Formula	Space group	System	Method	Result	expt.
aluminium (Al)	Fm-3m	-	DFT (LDA)	a 3.986 Å; ρ_calc 2.830 g/cc; average nearest-neighbor distance 2.819 Å	a = 4.049 Å (298 K), density = 2.7 g/cm³ (cubic, 293 K)
antifluorite Mg2Ge	Fm-3m	at 1 GPa	DFT (r2SCAN)	a 6.316 Å; ρ_calc 3.196 g/cc; average nearest-neighbor distance 2.735 Å; shortest bond length from Mg to its first coordination sphere 2.735 Å; maximum first-shell bond length around magnesium 2.735 Å; relative volume change -1.765 %	Mg2Ge (Fm-3m) at ambient pressure: a = 6.394 Å (295 K, powder X-ray diffraction); Mg2Ge (cubic, Fm-3m) at ambient pressure: density = 3.09 g/cm³